Simulation summary

[rev-vdW-DF2] trigonal Ga₂Ge₂Se₅ (P-3m1, no. 164): energy of formation = -0.35 eV per atom
[DFT (LDA)] tetragonal indium gallium aluminum nitride (InGaAl₂N₄) (I-4, no. 82), under 2.5 GPa: calculated smallest direct gap = 2.212 eV
[DFT-PBEsol] SrPCl (I4mm): volume = 28.4 Å³ per atom
[DFT-r2SCAN] rhombohedral lithium cobalt fluoride (Li₅CoF₈) (R-3m, no. 166): largest spin moment on one atom = 3.220 μB
[DFT-PBE] tetragonal CNNbTa (P4/mmm, no. 123): density of states within about 0.2 eV of the Fermi level = 0.412 states/eV per atom, mean Fermi velocity = 8.183 10⁵ m/s
[DFT (LDA)] CuCr2S4 (Fd-3m), at 1.5 GPa: net moment = 0.71 μB per atom [experiment: CuCr2S4 (spinel, Fd-3m) at ambient pressure: saturation moment per atom = 0.71 μB (approximate value)]
[AM05] orthorhombic GeO₈SiSn₂ (Pmmm, no. 47), under biaxial strain of +1% in the (001) plane: calculated band gap = 0.31 eV
[WC] hexagonal Re-Ru compound ReRu₉ (P-6m2, no. 187): density of states within about 0.2 eV of the Fermi level = 0.781 states/eV per atom
[DFT-PBE] rhombohedral calcium titanium sulfide (CaTi₄S₈) (R-3m, no. 166), [11-20] axis strained uniaxially by +1%: density of states within about 0.4 eV of the Fermi level = 0.472 states/eV per atom, energy relative to the unstrained cell = 0.686 meV/atom, uniaxial stress, positive in tension = 1.119 GPa
[revPBE+D3(BJ)] InTe, sheet: electron affinity = 3.66 eV
[PBE+SOC] cubic GeI₃Rb: Poisson's ratio (Hill average) = 0.267, longitudinal speed of sound in a polycrystal = 2.723 km/s, transverse speed of sound in a polycrystal = 1.535 km/s, elastic Debye temperature = 145.1 K
[DFT-PBE] cubic Laves phase Al₂Y: volume = 20.4 Å³ per atom
[PET-OMAD-S (machine-learned potential)] monoclinic copper hydride (Cu₂H) (C2/m, no. 12): energy of formation = 0.04 eV per atom
[DFT-r2SCAN] m-B₃Ni₄, under biaxial strain of +3% in the (100) plane: calculated band gap = 0.00 eV
[revPBE] rutile NiF2 (P42/mnm): net moment = 0.00 μB per atom
[DFT-PBE] orthorhombic calcium vanadium silicide (CaVSi₂) (Pnma, no. 62): largest spin moment on one atom = 0.000 μB
[DFT-PBE] HfZrPtP (P21/m), on the lattice of HfZrNiP: mean distance to the nearest neighbour = 2.526 Å, mean distance from the Pt site to its 2 nearest neighbours = 2.444 Å
[PET-OMat-S (machine-learned potential)] trigonal thallium lithium indium chloride (Tl₂LiInCl₆) (P-3m1, no. 164): volume = 28.9 Å³ per atom
[DFT-r2SCAN] hexagonal hafnium molybdenum nitride (HfMo₂N₃) (P6₃/mmc, no. 194), (11-20) plane strained biaxially by +3%, remaining dimensions unchanged: density of states within about 0.4 eV of the Fermi level = 0.358 states/eV per atom, energy relative to the unstrained cell = 45.55 meV/atom, mean in-plane stress, positive in tension = 21.86 GPa
[DFT-PBE] CuPt-ordered GaAlAs2 (R3m) (remark: doubtful): static permittivity = 14.5
[MACE-MPA-0 (machine-learned potential)] tetragonal magnesium niobium oxide (MgNb₂O₆) (P4₂/mnm, no. 136): volume = 11.9 Å³ per atom [experiment: MgNb2O6 (Pbcn): volume = 11.31 Å³/atom (diffraction)]
[DFT-PBEsol] rhombohedral ruthenium nickel silicide (RuNiSi₄) (R-3m, no. 166): density = 5.415 g/cm³, mean distance to the nearest neighbour = 2.353 Å, lattice constant a = 3.864 Å, lattice constant c = 19.36 Å, mean distance from the Ni site to its 8 nearest neighbours = 2.355 Å
[PBEsol+D3(BJ)] AlB2-type MgB2 (P6/mmm), +4.5% uniaxial strain along [1-100]: volume = 9.5 Å³ per atom [experiment: unstrained MgB2 (P6/mmm): volume = 9.68 Å³/atom (diffraction)]
[PET-MAD-S 1.6 (machine-learned potential)] tetragonal AgCl₆CsInK (P4/nmm, no. 129): volume = 28.4 Å³ per atom